Computed values

B2 VRu (space group Pm-3m) was studied in PBEsol, where its density of states within about 0.4 eV of the Fermi energy equals 1.618 states/eV per atom.

Within HISS, the (11$\bar{2}$0) surface of Sr$_{2}$AsI (space group R$\bar{3}$m) (4.6 Å film) is found to have a computed minimum direct energy gap of 2.026 eV.

Within r2SCAN-L, Cu3AgSb4 (space group Cm) (remark: doubtful: it includes the strain energy of another functional's geometry) is found to have an enthalpy of formation of 0.20 eV per atom.

Within PBEsol, the (010) surface of Ca2ZnNAs (space group P21/m) (7.6 Å film) is found to have a computed energy gap of 1.08 eV.

Within HSE06, the (110) surface of TiTe (space group Pnma) (9.7 Å film) (remark: doubtful: it includes the strain energy of another functional's geometry) is found to have a specific surface energy of 1.06 J/m2.

Within PBEsol, a neutral vacancy on the silver sublattice (V$_{Ag}$) (14-fold site) in SrAg$_{9}$Zn$_{3}$ (space group P$\bar{1}$) (26-atom cell, from the pure elements) is found to have a defect formation energy of 0.81 eV.

A neutral vacancy on the palladium sublattice (V$_{Pd}$) (site 5 of 5) in Y$_{3}$Pd$_{12}$Bi (space group P4/mmm) (32-atom cell) was studied in AM05, where its density of states within about 0.4 eV of the Fermi energy equals 0.431 states/eV per atom.

Within PBEsol, ordered NiZr$_{0.25}$Ti$_{0.75}$ (space group I4/mmm) (remark: doubtful: the cell and its end members may not have kept one structure) is found to have a mixing enthalpy with respect to I4/mmm NiTi and I4/mmm NiZr of 20.05 meV atom⁻¹.

The (100) surface of YPd2Sn2 (space group P4/nmm) (8.8 Å film) was studied in PET-OMat-S (machine-learned potential), where its specific surface energy equals 0.76 J/m2.

Within r2SCAN, a thin film exposing the (0001) face of NbNi$_{3}$ (about 13 Å thick, with Ti for the outermost Nb) is found to have a density of states within about 0.2 eV of the Fermi energy of 0.395 states/eV per atom.

Within PBEsol, Ag2ZrCl6 (space group R-3) is found to have a cell volume per atom of 24.4 Å³ per atom.

Within vdW-DF-C09, WS$_{2}$O (space group P4/mmm) is found to have an elastic Debye temperature θ$_{D}$ of 419.2 K.

The (101) surface of Au$_{5}$Ag$_{4}$Zn (space group P4/mmm) (11.4 Å film) was studied in r2SCAN, where its specific surface energy equals 1.09 J/m2.

Within LDA, a neutral vacancy on the tellurium sublattice (V$_{Te}$) (next to 4 Zn) in MgZn$_{2}$Te$_{3}$ (space group I$\bar{4}$m2) (30-atom cell, from the pure elements) (remark: doubtful: it includes the strain energy of another functional's geometry) is found to have a defect formation energy of 3.42 eV.

Within LDA, the (11$\bar{2}$0) surface of ordered ScSe$_{0.5}$S$_{0.5}$ (space group P6$_{3}$/mmc) (3.7 Å film) is found to have a work function of 4.09 eV.

NbW$_{3}$Co$_{8}$ (space group P$\bar{4}$m2) was studied in HISS, where its magnetization M equals 1.41 μB per atom.

Within PET-OMat-S+D3(BJ) (machine-learned potential), ordered In$_{0.25}$Ga$_{0.75}$Se$_{0.75}$S$_{0.25}$ (space group Pm) (remark: without LO-TO splitting) is found to have a top zone-centre optical mode of 310 cm⁻¹.

L10 CoPt was studied in OFR2, where its density of states within about 0.4 eV of the Fermi energy equals 1.022 states/eV per atom, its spin polarization near the Fermi level equals -58.92 % and its largest on-site spin moment equals 1.970 μB. In experiments on CoPt (P4/mmm), the ordered moment is 1.7 μB (for Co, on a powder).

Within r2SCAN, the (100) surface of Pt2ZnGa2 (space group P4/mbm) (13.9 Å film) is found to have a specific surface energy of 1.55 J/m2.

The (11$\bar{2}$0) surface of Hf$_{4}$AuZnN$_{2}$ (space group P$\bar{6}$m2) (4.8 Å film) was studied in r2SCAN+SOC (remark: doubtful: it includes the strain energy of another functional's geometry), where its specific surface energy equals 1.95 J/m2.

A lead-for-silicon substitution (Pb$_{Si}$) in hexagonal MoSi$_{2}$ (1 in 18) was studied in PET-OMat-S (machine-learned potential), where its substitution energy E$_{sub}$ equals 3.67 eV.

Within AM05, a neutral zinc-on-tin antisite defect (Zn$_{Sn}$) (site 2 of 3) in Sr$_{2}$CaZn$_{3}$Sn$_{4}$ (space group P$\bar{4}$m2) (30-atom cell, from the pure elements) (remark: doubtful: it includes the strain energy of another functional's geometry) is found to have a defect formation energy of 0.61 eV.

Within r2SCAN, a thin film exposing the (001) face of ZrTiSi (about 7 Å thick (on the ordered crystal's own axes), with Nb for the outermost Zr) is found to have a density of states within about 0.2 eV of the Fermi energy of 0.846 states/eV per atom.

Within r2SCAN+SOC, ZrTaNb$_{4}$N$_{6}$ (space group P3m1) is found to have a density of states within about 0.4 eV of the Fermi energy of 0.236 states/eV per atom.

Bi substituting for Ti in TiAl2 (space group I41/amd) (1 in 8) was studied in rev-vdW-DF2, where its density of states within about 0.4 eV of the Fermi energy equals 0.527 states/eV per atom.

Within B1WC, Cd$_{4}$OS$_{3}$ (space group Pmn2$_{1}$) is found to have a computed energy gap of 1.65 eV.

Within LDA, the (11-20) surface of MgSnO3 (space group R3c) (10.5 Å film) is found to have a computed minimum direct energy gap of 1.126 eV.

The (001) surface of V$_{4}$AgTe$_{8}$ (space group F$\bar{4}$3m) (16.3 Å film) was studied in HSE06, where its computed energy gap equals 0.00 eV.

Zr$_{2}$Si (space group P31m) was studied in r2SCAN, where its density of states within about 0.4 eV of the Fermi energy equals 0.736 states/eV per atom.

Pt substituting for Ni (site 3 of 4) in PdNi7 (space group P4/mmm) (7.14% Pt) was studied in r2SCAN, where its density of states within about 0.4 eV of the Fermi energy equals 1.185 states/eV per atom, its spin polarization near the Fermi level equals -73.14 %, its total magnetization of the cell equals 10.39 μB and its largest on-site spin moment equals 0.800 μB.

CaIn$_{2}$SnBi$_{2}$ (space group Pmc2$_{1}$) was studied in HSE06, where its density of states within about 0.4 eV of the Fermi energy equals 0.354 states/eV per atom.

Within r2SCAN, a sheet of 1T-TiSSe (space group P3m1) (1 layer) is found to have a density of states within about 0.2 eV of the Fermi energy of 0.235 states/eV per atom.